When LiNi2As2 in Fmmm is calculated with SOGGA11, the calculated band gap is 0.00 eV.
We ran PBEsol on Ca8BaAsP5 in P1, No. 1 and found that its density is 2.777 g/cm³, its mean distance to the nearest neighbour is 2.856 Å, its lattice constant a is 8.114 Å, its lattice constant b is 8.118 Å, its lattice constant c is 8.585 Å and its mean distance from As to its 7 nearest neighbours is 3.041 Å.
When Zn3MgO4 in P-43m, No. 215 (at p = 4 GPa) is calculated with HSE06, the calculated smallest direct gap is 2.993 eV. In the lab, Zn3MgO4 (alloy, P63mc) shows a band gap of 3.83 eV (film, optical absorption).
We ran PBEsol on AgK2RbO2 in I4/mmm, No. 139 and found that its calculated band gap is 1.46 eV.
When In3CsBr4 in Cmmm, No. 65 is calculated with r²SCAN+SOC, the volume is 39.5 Å³/atom.
We ran CHGNet 0.3.0 (machine-learned potential) on beta′-molybdenum trioxide ((001) biaxial strain, ε_∥ = +2%, ε_⊥ = 0) (remark: doubtful) and found that its energy relative to the unstrained cell is 5.058 meV/atom and its mean in-plane stress, positive in tension is 2.733 GPa.
When InSbF6 in C2/m, No. 12 ([100]–[010] shear strain: +0.75%) is calculated with PBEsol (remark: without LO-TO splitting), the top optical phonon is 537 cm-1.
When PdSeO3 in P21/m (-1.6% biaxial strain in the (001) plane) is calculated with HSE06, the calculated smallest direct gap is 3.091 eV.
When Ru2NbTa in Imma, No. 74 is calculated with HSE06, the volume is 15.6 Å³/atom.
When RuTaNbC in P-6m2, No. 187 is calculated with PBEsol, the elastic constant C33 is 494.7 GPa, the elastic constant C44 is 67.94 GPa, the Poisson's ratio (Hill average) is 0.336, the longitudinal speed of sound in a polycrystal is 5.806 km/s, the transverse speed of sound in a polycrystal is 2.888 km/s and the elastic Debye temperature is 404.9 K.
When AuPt5 in P4/mmm, No. 123 (at p = 15 GPa) is calculated with TM, the volume is 14.6 Å³/atom.
When ScAsSe3 in P21/m, No. 11 is calculated with r²SCAN0, the calculated smallest direct gap is 2.022 eV.
We ran PBEsol on cristobalite-type aluminum phosphate in I-4, No. 82 ((001)-plane biaxial strain: -2%) and found that its calculated smallest direct gap is 5.832 eV.
We ran r2SCAN on Pt2YbSi2 in I4/mmm, No. 139 (remark: doubtful: the average over energy may be far from the value at the Fermi level itself, and can even change the other way) and found that its density of states within about 0.2 eV of the Fermi level is 1.195 states/eV per atom.
When SnTaBa2O6 in P4/mmm, No. 123 (uniaxially strained by +1.5% along [110]) is calculated with MACE-MPA-0 (machine-learned potential) (remark: without LO-TO splitting), the top optical phonon is 567 cm-1.
When BiLi2Rb4Sb in Amm2, No. 38 (uniaxially strained by -1.5% along [001]) is calculated with HSE06, the calculated band gap is 1.06 eV.